At the rev-vdW-DF2 level, the (11-20) ordered Ga0.75Al0.25N surface (P3m1, #156) (film 6.3 angstroms in thickness) shows a calculated direct band gap of 1.987 eV. When Ga0.75Al0.25N (alloy, P63mc) is measured, the band gap is 3.95 eV (film, 106 nm, 300 K, spectroscopic ellipsometry).